1. Cu2ScGaO4 (P-3m1): r2SCAN meta-GGA (remark: doubtful) hole mass (harmonic mean over directions) 1.291 m_e
2. Nb2CrCo9 (P6_3mc): GGA-PBE largest spin moment on one atom 2.610 μB
3. InGaAlP3 (P3m1), +1.5% shear strain between [0001] and [11-20]: GGA-PBE lowest optical phonon at the zone centre (negative if imaginary) 59.27 cm⁻¹
4. GeSiO4 (F-43m): DFT-LDA volume 18.3 Å³/atom
5. anatase TiO2 (I4_1/amd): GGA-PBEsol shear modulus (Hill average) 57.37 GPa, Young's modulus (Hill average) 156.4 GPa, elastic constant C11 357.9 GPa, elastic constant C12 153.7 GPa, elastic constant C13 148.7 GPa; vs measured: TiO2 (phase not stated): Young's modulus 290 GPa (ceramic); TiO2 (rutile, P42/mnm): shear modulus 110 GPa (298 K)
6. ordered Na0.5Li0.5TaO3 (R3): GGA-PBEsol volume 11.3 Å³/atom
7. infinite-layer SrCuO2: GGA-PBEsol density 5.843 g/cm³, mean distance to the nearest neighbour 2.109 Å, lattice constant a 3.894 Å, lattice constant c 3.434 Å, mean distance from the Cu site to its 4 nearest neighbours 1.947 Å; vs measured: a = 3.928, c = 3.433 Å; SrCuO2 (Cmcm): density 5.32 g/cm³ (single crystal, X-ray density)
8. MgSiN2 (P3m1): DFT-LDA calculated band gap 1.84 eV; vs measured: MgSiN2 (wurtzite-type superstructure, orthorhombic, Pna21): band gap 5.6 eV (powder, X-ray absorption and emission spectroscopy)
9. Sc5AlN6 (P2/m): PET-MAD-S 1.6 (machine-learned potential) volume 10.8 Å³/atom
10. ordered ZnS0.625Se0.375 (P3m1), (0001) in-plane biaxial strain of -1%: Stillinger-Weber (force field) volume 20.7 Å³/atom
11. L12 Pd3Au (Pm-3m): PET-OMAD-S (machine-learned potential) longitudinal speed of sound in a polycrystal 3.996 km/s, transverse speed of sound in a polycrystal 1.680 km/s, elastic Debye temperature 228.7 K
12. Tl2CrMnCl6 (P4/mmm), ε = -3% along [100], all other strain components zero: PET-OMat-S (machine-learned potential) energy relative to the unstrained cell 4.541 meV/atom, uniaxial stress, positive in tension -2.015 GPa